Simulation summary

Compound; Symmetry; Case; lab value; Method; Remark; Result
NiTi₂Te₄; C2/m, #12; -; -; HSEsol+SOC; -; density of states within about 0.2 eV of the Fermi energy 0.284 states/eV per atom
Mg₇S₂Se₂Te₃; R3m, #160; -0.75% isotropic strain within the (11-20) plane; -; HSE06; -; volume 28 Å³ per atom
33R-silicon carbide; -; -1.2% isotropic strain within the (10-10) plane; unstrained SiC (α, wurtzite, P63mc): electron mass = 0.6 m_e; r²SCAN; -; electron effective mass 0.46 m0
WSSe; P3m1, #156; +1.5% isotropic strain within the (0001) plane; WSSe (R3m): optical gap = 1.77 eV (film, 1 layer, 295 K, micro-photoluminescence peak); N12-SX; -; calculated bandgap energy 0.7 eV
Cd₅Hg₂Se₇; R3m, #160; -; -; PBEsol; -; E_f -0.5 eV atom⁻¹
RbSnTe₂; I4/mcm, #140; -; -; optB86b-vdW; -; density of states within about 0.2 eV of the Fermi energy 0.351 states/eV per atom
NbWMn₄; P-3m1, #164; +3% isotropic strain within the (0001) plane; -; HSE06; -; volume 13 Å³ per atom
Mg₂Pb₂P₃As; C2, #5; same cell size and shape as Mg₂Sn₂P₃As; -; HSE06; -; calculated bandgap energy 1.1 eV
C₃H₃IN₂O₃; P2₁/m, #11; -; -; HSE06+D3(BJ); doubtful: it includes the strain energy of another functional's geometry; E_f -0.1 eV atom⁻¹
AlB2-type molybdenum diboride; -; +3% isotropic strain within the (11-20) plane; -; r²SCAN; -; "density of states within about 0.2 eV of the Fermi energy 0.517 states/eV per atom; avg. Fermi velocity vF 6.255 10⁵ m/s; strain-induced change in total energy 29.64 meV per atom; average in-plane stress (tensile positive) 17.34 GPa"
Ti₂AuNiCu₂In₂; P-4m2, #115; same cell size and shape as Zr₂AuNiCu₂In₂; -; r²SCAN; -; "mean nearest-neighbour (NN) spacing 2.768 angstrom; average nearest-neighbor distance at the 14-coordinate Ti site 2.985 angstrom"
cubic Laves phase ScNi₂; -; pressurized to 2.5 GPa; -; PET-MAD-S 1.6 (machine-learned potential); -; lowest zone-center optical phonon frequency (negative if imaginary) 124.7 cm^-1